DFT-PBEsol run on ScPtPd2 [P4/mmm], at 15 GPa (remark: without LO-TO splitting) finished: top optical phonon = 260 cm⁻¹
rMGGAC run on InGa4N5 [Imm2] finished: theoretical band gap = 1.58 eV [experiment: InGa4N5 (alloy, P63mc): band gap 2.66 eV (film, 45 nm, band-edge photoluminescence peak)]
DFT-HSE06 run on La₃Cd₂ intermetallic [I4/mmm] finished: elastic constant C33 = 43.46 GPa, elastic constant C44 = 28.69 GPa, Poisson's ratio (Hill average) = 0.261, longitudinal speed of sound in a polycrystal = 3.086 km/s, transverse speed of sound in a polycrystal = 1.754 km/s, elastic Debye temperature = 182.3 K
DFT-r2SCAN run on Ti₅Ga intermetallic [Cmmm], [001] axis strained by +3%, remaining dimensions unchanged finished: lowest optical phonon at the zone centre (negative if imaginary) = 158.4 cm⁻¹
DFT-r2SCAN run on platinum palladium silicide (Pt₂PdSi) [Fmmm] finished: energy of formation = -0.53 eV per atom
HSE12s run on MgScPdCu intermetallic [F4̄3m] finished: volume = 16.9 Å³ per atom
DFT-HSE06 run on titanium molybdenum silicide (TiMoSi₂) [C2/m], at the lattice parameters of TiNbSi₂ finished: density of states within about 0.2 eV of the Fermi level = 0.510 states/eV per atom, mean Fermi velocity = 5.656 10⁵ m/s
DFT-r2SCAN run on francium potassium fluoride (FrKF₂) [R3̄m] (remark: without LO-TO splitting) finished: top optical phonon = 240 cm⁻¹
DFT-PBEsol run on cadmium mercury zinc sulfide (CdHgZn₂S₄) [P3m1] (remark: doubtful) finished: static permittivity = 11.4
DFT-r2SCAN run on diarsenic trioxide [P31c] (remark: without LO-TO splitting) finished: top optical phonon = 778 cm⁻¹ [experiment: As2O3 (P21/c): highest zone-centre phonon 814 cm⁻¹ (Raman)]
MS2 run on titanium hafnium antimonide (TiHfSb) [I4/mmm], at the lattice parameters of TiTaSb finished: density of states within about 0.2 eV of the Fermi level = 0.947 states/eV per atom
DFT-PBEsol run on magnesium cadmium zinc sulfide (MgCdZn₂S₄) [I4̄2m], +1.5% uniaxial deformation along [110] finished: static permittivity = 8.7
DFT (LDA) run on indium aluminum antimonide (In₂AlSb₃) [P3m1] finished: energy of formation = -0.12 eV per atom
DFT-r2SCAN run on InAl₂PAs₂ [I4̄m2], -2% uniaxial deformation along [110] finished: volume = 23.6 Å³ per atom
HSE06+BSE run on lanthanum yttrium oxide (LaYO₄) [Cm] (remark: doubtful) finished: binding energy of the lowest direct exciton = 2.045 eV, energy of the lowest bright exciton = 3.815 eV, refractive index at 589 nm with excitons = 2.055
DFT-PBEsol run on titanium niobium nitride (Ti₃NbN₄) [Pmm2] finished: net moment = 0.14 μB per atom
PET-MAD-S 1.6 (machine-learned potential) run on BaLa2Au [P4mm] finished: energy of formation = -0.38 eV per atom
DFT-r2SCAN run on calcium titanate-type magnesium aluminum oxide, +1.5% uniaxial deformation along [100] finished: longest distance from O to its first shell of neighbours = 2.022 Å, mean transverse strain = -0.180 %
DFT-r2SCAN run on Ca3Cd2P4 [C2/m] finished: energy of formation = -0.92 eV per atom
PET-MAD-S 1.6 (machine-learned potential) run on KRbAgRhF6 [F-43m] finished: energy of formation = -2.26 eV per atom
WC run on Mn₂FeCo intermetallic [Pmm2], under 4 GPa pressure finished: density of states within about 0.2 eV of the Fermi level = 1.101 states/eV per atom, mean Fermi velocity = 2.846 10⁵ m/s
TM run on ruthenium carbide (RuC₂) [Immm] finished: energy of formation = 0.85 eV per atom
MACE-MPA-0 (machine-learned potential) run on strontium platinum phosphide (SrPt₃P) [I4mm] finished: elastic constant C44 = 39.74 GPa, Poisson's ratio (Hill average) = 0.366, longitudinal speed of sound in a polycrystal = 3.661 km/s, transverse speed of sound in a polycrystal = 1.684 km/s, elastic Debye temperature = 213.0 K [experiment: SrPt3P (tetragonal distorted antiperovskite (antipolar), P4/nmm): Debye temperature 190 K (ceramic, calorimetric, specific heat in 9 T field)]
DFT-PBEsol run on magnesium aluminum oxide (Mg₃Al₂O₆) [R3m], at the lattice parameters of Mg₃Ga₂O₆ finished: static permittivity = 13.6